Calculated properties

Task: estimate the r2SCAN meta-GGA result for LaPdCo4 in Cmmm.
Answer: average volume per atom 15.5 Å³ per atom

Q: What does r2SCAN meta-GGA give for SrCaC2O6 in R-3?
A: The average volume per atom is 13.3 Å³ per atom.
Measurements on SrCaC2O6 (Pmc21) find a volume of 12.24 Å³/atom (diffraction).

Task: estimate the SevenNet-0 (machine-learned potential) result for YSc3Al4Ge4 in Cm.
Answer: average volume per atom 18.9 Å³ per atom

Q: What does PET-MAD-S 1.6+D3(BJ) (machine-learned potential) give for SnPtS2Se2 in C2/m (uniaxial strain ∥ [001]: +0.8%)?
A: The average volume per atom is 23.0 Å³ per atom.

Task: estimate the HISS result for Ca2Ir3Si in R-3m.
Answer: average volume per atom 17.0 Å³ per atom

Q: What does DFT (PBEsol) give for Ge3SnS3Se in R3m?
A: The average volume per atom is 21.0 Å³ per atom.

Q: What does r²SCAN+rVV10 give for MoS2 (molybdenum disulfide) in P-6m2?
A: The average volume per atom is 19.8 Å³ per atom.
Experimentally, MoS2 (R3m) has a volume of 17.68 Å³/atom (diffraction).

Task: estimate the DFT (PBEsol) result for TiSnO4 in I4_1md.
Answer: average volume per atom 11.3 Å³ per atom

Task: estimate the HSE06 hybrid DFT result for NaNO3 (sodium nitrate) in Pmmn.
Answer: average volume per atom 12.4 Å³ per atom
In the lab, NaNO3 (R-3c) shows a volume of 12.28 Å³/atom (diffraction).

Q: What does PET-OMat-S (machine-learned potential) give for ordered InP0.875As0.125 in P3m1?
A: The average volume per atom is 26.8 Å³ per atom.

Q: What does HSE06 hybrid DFT give for Cd2HgZn3Te6 in P3m1?
A: The average volume per atom is 32.1 Å³ per atom.

Task: estimate the HSE06 hybrid DFT result for Ra2AuInO4 in P4/mmm (-0.75% equibiaxial strain in (110)).
Answer: average volume per atom 18.8 Å³ per atom

Task: estimate the DFT-LDA result for InRh2NiC in P4/mmm.
Answer: average volume per atom 12.4 Å³ per atom

Q: What does DFT-LDA give for InSn2 in C2/m?
A: The average volume per atom is 25.7 Å³ per atom.

Q: What does DFT (PBEsol) give for Hf2S (dihafnium sulfide) in P6_3/mmc?
A: The average volume per atom is 18.9 Å³ per atom.

Q: What does DFT-LDA give for Sn2Ge5C in Cmm2 (+1.6% equibiaxial strain in (100))?
A: The average volume per atom is 21.7 Å³ per atom.

Q: What does HISS give for CoGaGe in F-43m?
A: The average volume per atom is 14.1 Å³ per atom.

Task: estimate the r²SCAN+rVV10 result for Sc4TiVNi6 in C2/m (at 5 GPa).
Answer: average volume per atom 14.1 Å³ per atom

Task: estimate the r2SCAN meta-GGA result for 10H-zinc sulfide in P6_3mc (-1.5% equibiaxial strain in (11-20)).
Answer: average volume per atom 19.2 Å³ per atom
Experiment gives unstrained ZnS (10-layer polytype, P63mc) a volume of 19.76 Å³/atom (diffraction).

Q: What does PET-OMat-S (machine-learned potential) give for SrPbFeNbO6 in F-43m (remark: not the ground state)?
A: The average volume per atom is 12.7 Å³ per atom.

Q: What does MACE-MPA-0 (machine-learned potential) give for BaZnGe in P6_3/mmc (+1.6% equibiaxial strain in (0001))?
A: The average volume per atom is 29.0 Å³ per atom.
Experimentally, unstrained BaZnGe (P63/mmc) has a volume of 27.68 Å³/atom (diffraction).

Q: What does HSE06 hybrid DFT give for Zn4S2SeTe in I-42m?
A: The average volume per atom is 22.8 Å³ per atom.

Q: What does DFT (PBEsol) give for Sc2InAlN4 in R-3m?
A: The average volume per atom is 10.8 Å³ per atom.

Task: estimate the DFT-LDA result for Mg2Ge2As3P in C2.
Answer: average volume per atom 23.3 Å³ per atom